Task: estimate the GW (G0W0 from PBE) result for LiBiO2 (space group P4mm).
Answer: theoretical direct band gap 2.225 eV

Task: estimate the MS2 result for HfN (space group P-6m2, No. 187).
Answer: mean density of states in a window of roughly ±0.2 eV centred on EF 0.745 states/eV per atom, mean Fermi speed 3.503 10⁵ m/s and energy relative to the rock-salt phase 392.1 meV atom⁻¹

Q: What does LDA give for Bi2O2Se (space group I4/mmm, No. 139)?
A: The V/N is 18.1 Å³/atom.
In experiments on it, the volume is 18.49 Å³/atom (diffraction).

Task: estimate the rigid-ion Morse (force field) result for α-quartz SiO2 (space group P3121).
Answer: incompressibility 38 GPa
Experimentally, it has a bulk modulus of 38 GPa (trigonal, polycrystal, 293 K).

Task: estimate the MACE-MPA-0 (machine-learned potential) result for LaNi2Zn (space group P6_3/mmc, No. 194) (+1.5% biaxial strain in the (10-10) plane).
Answer: total energy per atom referenced to zero strain 2.939 meV atom⁻¹ and mean in-plane stress σ∥ (positive = tensile) 1.844 GPa

Q: What does HSE06@PBE give for W2SeTe3 (space group P3m1, No. 156) (-2.4% biaxial strain in the (0001) plane)?
A: The theoretical energy band gap is 1.11 eV.

Task: estimate the PBEsol result for L12 Pd3Fe.
Answer: incompressibility 200 GPa
As measured, Pd3Fe (Pm-3m) has a bulk modulus of 188 GPa (atomically ordered cubic (Cu3Au type), single crystal, high-pressure single-crystal neutron diffraction).

Q: What does PBEsol give for SnZr2O6 (space group C2)?
A: The formation energy per atom is -2.54 eV atom⁻¹.

Q: What does PBEsol give for HgGeSe2 (space group Pmn2_1, No. 31) (-1.2% biaxial strain in the (001) plane)?
A: The V/N is 23.0 Å³/atom.

Task: estimate the PET-MAD-S 1.6 (machine-learned potential) result for YPdCd (space group F-43m, No. 216).
Answer: polycrystalline longitudinal elastic wave velocity vl 3.388 km s⁻¹, transverse sound velocity vt of the polycrystalline aggregate 1.221 km s⁻¹ and Debye temperature from elastic constants 142.4 K

Task: estimate the BLYP result for HfZr2TaN4 (space group P4mm).
Answer: mean density of states in a window of roughly ±0.2 eV centred on EF 0.349 states/eV per atom

Q: What does PBE give for NdCo2PbSn (space group P4/nmm, No. 129)?
A: The a is 4.557 Å and the c-axis length is 10.01 Å.

Q: What does PBE give for Nb5Mn5Si6 (space group P31m, No. 157) (at 4 GPa)?
A: The V/N is 14.0 Å³/atom.

Task: estimate the PET-OMAD-S (machine-learned potential) result for Pt2ZnSn (space group F-43m, No. 216).
Answer: frequency of the lowest Γ-point optical mode (negative values denote imaginary frequencies) 94.25 cm^-1

Task: estimate the GFN1-xTB (tight binding) result for WS2 (space group P6_3/mmc, No. 194) (+2% uniaxial strain along [11-20], other dimensions held) (remark: without LO-TO splitting).
Answer: highest-frequency Γ mode without LO–TO splitting 444 cm^-1
Experimentally, WS2 (P63/mmc) has a highest zone-centre phonon of 438 cm⁻¹ (at 300 K, by infrared reflectance, on a pressed pellet).

Task: estimate the PBE result for Cr2Nb4C3 (space group P-3m1) (on the lattice of Ta2Nb4C3) (remark: doubtful).
Answer: mean density of states in a window of roughly ±0.2 eV centred on EF 0.733 states/eV per atom

Q: What does rev-vdW-DF2 give for MgGeTe3 (space group Pm, No. 6)?
A: The smallest first-neighbour distance of tellurium is 2.785 Å and the distance from Te to its farthest first-shell neighbor is 3.174 Å.

Q: What does PET-OMat-S (machine-learned potential) give for Ga2AlAs2Sb (space group P3m1, No. 156)?
A: The C44 is 29.74 GPa, the Poisson's ratio (Voigt–Reuss–Hill average) is 0.245, the empirically estimated Vickers hardness is 5.084 GPa, the polycrystalline longitudinal elastic wave velocity vl is 4.601 km s⁻¹, the transverse sound velocity vt of the polycrystalline aggregate is 2.674 km s⁻¹ and the Debye temperature from elastic constants is 299.1 K.

Task: estimate the PET-MAD-S 1.6 (machine-learned potential) result for ScRuB (space group P-62m).
Answer: frequency of the lowest Γ-point optical mode (negative values denote imaginary frequencies) 112.9 cm^-1

Q: What does PBEsol give for NaCrO2 (space group C2/m, No. 12)?
A: The a is 5.044 Å, the b-axis lattice constant is 2.981 Å, the c-axis length is 5.603 Å, the crystal density is 4.435 g/cm3, the average distance from each atom to its closest neighbor is 2.085 Å and the interaxial angle β in the conventional cell is 108.1 °.

Q: What does LAK give for hexagonal FeTe (space group P6_3/mmc, No. 194) (started as Pnma)?
A: The net spin moment is 1.14 Bohr magnetons per atom.

Task: estimate the PET-OMat-S (machine-learned potential) result for Mn7FeNi8 (space group Fmmm).
Answer: formation energy per atom -0.05 eV atom⁻¹

Task: estimate the PBE result for Ba2SrTi3O9 (space group P3m1, No. 156) (+1.5% biaxial strain in the (001) plane) (remark: doubtful: the cells may differ in a second way, such as a distortion that only some of them made, so their differences needn't come from the stated change).
Answer: c-axis length 6.942 Å, crystal density 5.341 g/cm3, average distance from each atom to its closest neighbor 2.044 Å, smallest first-neighbour distance of strontium 2.671 Å, distance from Sr to its farthest first-shell neighbor 3.124 Å and relative change in the (001) interplanar spacing -1.022 %

Task: estimate the HSE06@PBE result for a 2D sheet of SnS2.
Answer: ionization energy 7.38 eV